InGaP₂ (P4̄m2), on the lattice of InGaAs2 | SevenNet-0 (machine-learned potential) (remark: without LO-TO splitting) | maximum zone-center phonon frequency (no LO-TO splitting) 265 cm-1; vs expt.: unstrained InGaP2 (alloy, F-43m): highest zone-centre phonon 372 cm⁻¹ (infrared transmission)
SrSnO₂ (Cmc2₁) | rVV10 | ΔH_f -2.15 eV atom⁻¹
Y₄Sb₂Te₃ (P4̄3m), at 4 GPa | DFT (PBE) | calculated bandgap energy 0.00 eV
GeSiN₂O (Cc), +1% uniaxial strain along [010] | DFT (PBEsol) | E(ε) − E(0) 0.554 meV/atom | uniaxial stress (tension positive) 1.641 GPa
rock-salt CsH (Fm-3m) | DFT-LDA | hole eff. mass (directional harmonic avg.) 0.528 m0
Ba₂TiRuO₆ (P4/mmm), -2% biaxial strain in the (001) plane | PET-OMat-S (machine-learned potential) | E(ε) − E(0) 10.49 meV/atom | half-trace of the in-plane stress tensor (compression negative) -6.682 GPa
fluorite-type cobalt disilicide (Fm3̄m), +6.75% shear strain between [110] and [001] | DFT (PBEsol) | DOS within ~0.2 eV of E_F 0.362 states/eV per atom | Fermi-surface average of v_F 6.986 10⁵ m/s
Cd₂Ta₃ (P4/mbm) | DFT (PBEsol) | ΔH_f 0.66 eV atom⁻¹
LaF₃ (lanthanum(III) fluoride) (Pnma) | DFT (PBE) | longest La bond length in the first coordination shell 2.560 Å
Sb₂CoNiO₆ (P4mm) | DFT (PBE) | DOS within ~0.2 eV of E_F 0.463 states/eV per atom | spin polarisation in the vicinity of the Fermi level -13.47 % | largest atomic spin magnetic moment 0.837 μ_B
Ge₂SiC (Pmm2), at 3 GPa | DFT (PBEsol) | V/N 16.2 Å3/atom
Ni₃Ru (R3̄m) | r2SCAN+rVV10 (remark: doubtful: it includes the strain energy of another functional's geometry) | ΔH_f 0.16 eV atom⁻¹
Ba2AlNbO6 (P4/mmm) | SCAN | calculated E_g^dir 1.134 eV
CsCu2Br3 (Cmcm), at 2 GPa | PET-OMAD-S (machine-learned potential) | V/N 25.3 Å3/atom; vs expt.: CsCu2Br3 (Cmcm) at ambient pressure: volume 29.52 Å³/atom (diffraction)
CaF₂ (calcium difluoride) (P4₂/mnm), +3.6% biaxial strain in the (001) plane | DFT (PBE) | low-frequency dielectric constant 6.7; vs expt.: unstrained CaF2 (phase not stated): static permittivity 6.8 (single crystal, 303 K, as-cleaved, at 100 Hz and 1 MHz)
Ni₂Cu₅ (C2/m), -3% biaxial strain in the (001) plane | PW91 | V/N 11.2 Å3/atom
Cd3Zn2S5 (I4/mmm) | DFT (PBEsol) (remark: without LO-TO splitting) | maximum zone-center phonon frequency (no LO-TO splitting) 290 cm-1
MgSnN₂ (magnesium tin nitride) (R3m) | PBE+D3(BJ) | stiffness matrix element C44 40.81 GPa | polycrystalline Poisson's ratio ν (Hill average) 0.303 | v_L (polycrystal) 6.112 km/s | shear sound speed (polycrystalline) 3.252 km/s | Debye characteristic temperature from elastic data 443.9 K
BaSrZr₂O₆ (Imm2), at 20 GPa | r2SCAN meta-GGA | V/N 13.0 Å3/atom
Pb₂HfTiO₆ (Fm3̄m), +2.4% uniaxial strain along [110], other dimensions held | SevenNet-0 (machine-learned potential) | E(ε) − E(0) 5.112 meV/atom | uniaxial stress (tension positive) 4.925 GPa
tungstenite (tungsten(IV) sulfide) (P6₃/mmc) | DFT (PBEsol) | calculated E_g^dir 1.788 eV; vs expt.: smallest direct gap 1.98 eV (300 K, A exciton transition energy, exciton binding not added)
Pt₅PdGe₂Si (Amm2) | r2SCAN meta-GGA (remark: doubtful: it includes the strain energy of another functional's geometry) | ΔH_f -0.52 eV atom⁻¹
Ga₄As₃Bi (Pmm2) | PW91 | calculated bandgap energy 0.00 eV
CdInGaO4 (R3m) | DFT (PBEsol) | ΔH_f -1.58 eV atom⁻¹